| formula | space group | experiment | functional | result |
|---|---|---|---|---|
| Pd3Ge | I-4 | - | DFT-r2SCAN | mass density 10.81 g/cm3; decomposition energy (negative if stable) 14 meV atom⁻¹; energy of cohesion 4.47 eV atom⁻¹; DOS at the Fermi level 0.46 per eV per atom |
| KCuSc2S4 | Cmcm | - | r2SCAN+rVV10 | mass density 3.34 g/cm3; decomposition energy (negative if stable) 5 meV atom⁻¹; energy of cohesion 5.01 eV atom⁻¹ |
| Ir2TiSi | P63/mmc | - | DFT-r2SCAN | mass density 12.83 g/cm3; energy of cohesion 6.73 eV atom⁻¹; DOS at the Fermi level 0.69 per eV per atom |
| Na₃PO₄ | I4̄2m, no. 121 | - | DFT-HSE06 | computed direct band gap 5.89 eV |
| Sr-In compound Sr₅In₃ | I4/mcm, no. 140 | volume 39.25 Å³/atom (diffraction) | DFT-r2SCAN | volume 40 Å^3/atom |
| Na2Li3Fe5O10 | Pm | - | r2SCAN+U | mass density 4.28 g/cm3; decomposition energy (negative if stable) 39 meV atom⁻¹ |
| Lu-Ni-Bi compound LuNi₄Bi | F4̄3m, no. 216 | - | DFT-r2SCAN | maximum magnetic moment on an individual atom 0.48 μB; J_s 0.23 T; absolute value of the spin polarization at E_F 24 %; energy by which FM order is favored over the best competing order 5 meV per magnetic atom |
| Na₃MnNH₂ | P4/nmm, no. 129 | - | r2SCAN+rVV10 | mass density 2.40 g/cm3; decomposition energy (negative if stable) 86 meV atom⁻¹; energy of cohesion 2.61 eV atom⁻¹ |